Simulation summary

## tetragonal ZrTaTi₂N₄ (I4/mmm, No. 139)
MACE-MPA-0 (machine-learned potential) results
elastic tensor component C44: 70.64 GPa
νH: 0.324
longitudinal wave speed cL in a polycrystal: 6.987 km/s
polycrystalline shear wave velocity: 3.569 km/s
Debye temperature from elastic constants: 541.1 K

## orthorhombic Li₂SiS₃ (Imm2, No. 44)
DFT (LDA) results
cell volume per atom: 18.4 A^3/atom

## orthorhombic CrMo₃ (Immm, No. 71), (001) biaxial strain, ε = +1%
DFT (r2SCAN) results
remark: without LO-TO splitting
highest-frequency Γ mode without LO–TO splitting: 287 1/cm

## orthorhombic Ba₂As₂O₇ (Imma, No. 74)
r2SCAN+D3(BJ) results
cell volume per atom: 13.0 A^3/atom

## tetragonal CoPdHfSi₂ (I4̄m2, No. 119)
hybrid DFT (HSE06) results
wavenumber of the lowest-lying optical phonon at the Brillouin zone centre (negative if imaginary): 117.1 1/cm

## tetragonal Ge₃S₂Se (P4/mmm, No. 123)
DFT (r2SCAN) results
mass density: 4.867 g/cm^3
average nearest-neighbour interatomic distance: 2.705 Å
unit cell dimension a: 3.875 Å
unit cell dimension c: 16.41 Å
average distance from the Ge site to its 6 nearest neighbors: 2.738 Å

## hexagonal Al₂NiAgTi₂ (P6̄m2, No. 187)
HISS results
density of electronic states g(E) within roughly 0.2 eV on either side of the Fermi level: 0.600 states/eV per atom

## monoclinic B₂AsP (Cm, No. 8)
DFT (PBEsol) results
average high-frequency dielectric constant: 9.550
isotropically averaged refractive index n(λ → ∞): 3.090

## trigonal Bi₂CeAg₃ (P3̄m1, No. 164)
hybrid DFT (HSE06) results
ΔEf: -0.51 eV per atom

## cassiterite (SnO₂), -0.8% strain applied along the [110] axis
DFT (r2SCAN) results
theoretical smallest valence-to-conduction band gap at the same k-point: 1.814 eV
experimental value: unstrained SnO2 (rutile, P42/mnm): band gap 3.8 eV (powder, UV-vis-NIR diffuse reflectance)

## trigonal MoTiZrN₃ (P312, No. 149)
HISS results
theoretical bandgap energy: 0.00 eV

## monoclinic Al₂InScN₄ (P2/m, No. 10), at a pressure of 2 GPa
DD-r2SCANH results
theoretical bandgap energy: 3.21 eV

## Au2AgIn2Sn (P-4m2), -2.25% biaxial strain in the (001) plane
r2SCAN+SOC results
remark: doubtful
E(ε) − E(0): 2.919 meV per atom

## TaAu5 (C2/m), +1.5% biaxial strain in the (001) plane
CHGNet 0.3.0 (machine-learned potential) results
remark: doubtful: it relaxed to a cell whose proportions differ from the given one's by over 8%; without LO-TO splitting
highest-frequency Γ mode without LO–TO splitting: 121 1/cm

## tetragonal Ti₄Se₅ (I4/m, No. 87)
hybrid DFT (HSE06) results
ΔEf: -1.13 eV per atom

## orthorhombic ordered GaAs₀.₈Sb₀.₂ (Imm2, No. 44)
DFT (r2SCAN) results
remark: without LO-TO splitting
highest-frequency Γ mode without LO–TO splitting: 264 1/cm

## beta-TiAl₂O₅ (Cmcm, No. 63)
DFT (r2SCAN) results
ΔEf: -3.30 eV per atom
experimental value: formation enthalpy -629.9 kcal/mol (298 K)

## hexagonal AgNi₆Sb (P6̄m2, No. 187)
DFT (PBEsol) results
bulk modulus K: 191 GPa

## orthorhombic Pt₄MoHf (Pmmm, No. 47)
optB86b-vdW results
density of electronic states g(E) within roughly 0.2 eV on either side of the Fermi level: 0.570 states/eV per atom

## rhombohedral Nb₄Hf (R3̄m, No. 166)
hybrid DFT (HSE06) results
wavenumber of the lowest-lying optical phonon at the Brillouin zone centre (negative if imaginary): 82.97 1/cm

## KScO2 (P63/mmc), on the lattice of KLuO2
HISS+SOC results
theoretical bandgap energy: 6.18 eV

## monoclinic Al₂ScYGe₂ (Pm, No. 6)
DFT (PBEsol) results
cell volume per atom: 18.8 A^3/atom

## YAlO2S (P4mm), on the lattice of BiAlO2S
BLYP results
wavenumber of the lowest-lying optical phonon at the Brillouin zone centre (negative if imaginary): 158.0 1/cm

## Cs2OsO2F4 (C2/m), -2.4% uniaxial strain along [001]
DFT (PBEsol) results
remark: doubtful
total (electronic + ionic) dielectric constant: 8.4

## LaAlH6 (Fm-3m)
DFT (r2SCAN) results
ΔEf: -0.15 eV per atom

## rhombohedral AlGa₄N₂As₃ (R3m, No. 160), using the Ga₄AlN₂P₃ cell parameters
DFT (PBEsol) results
wavenumber of the lowest-lying optical phonon at the Brillouin zone centre (negative if imaginary): 35.09 1/cm

## tetragonal ZnPdLaSi₂ (I4̄m2, No. 119)
optB88-vdW results
ΔEf: -0.68 eV per atom

## orthorhombic AlCuPtNi (Pmmm, No. 47)
AM05 results
ΔEf: -0.58 eV per atom

## orthorhombic Ga₂InNAs₂ (Imm2, No. 44), applied [100]–[001] shear of +2.25%
DFT (PBEsol) results
density of electronic states g(E) within roughly 0.2 eV on either side of the Fermi level: 0.091 states/eV per atom
E(ε) − E(0): 1.541 meV per atom
τ_shear: 1.109 GPa

## trigonal AlW₅N₆ (P3m1, No. 156)
DFT (PBEsol) results
density of electronic states g(E) within roughly 0.4 eV on either side of the Fermi level: 0.558 states/eV per atom
G_VRH: 79.21 GPa
Young's modulus E in the Hill approximation: 218.2 GPa
elastic tensor component C11: 366.6 GPa
elastic tensor component C12: 225.1 GPa
elastic tensor component C13: 228.4 GPa

## cubic CoMo₃ (Pm3̄n, No. 223)
hybrid DFT (HSE06) results
remark: doubtful
ΔEf: 0.15 eV per atom

## trigonal SnPb₅S₅Te (P3m1, No. 156), (112̄0) biaxial strain, ε = -2%
r2SCAN+rVV10 results
remark: without LO-TO splitting
highest-frequency Γ mode without LO–TO splitting: 247 1/cm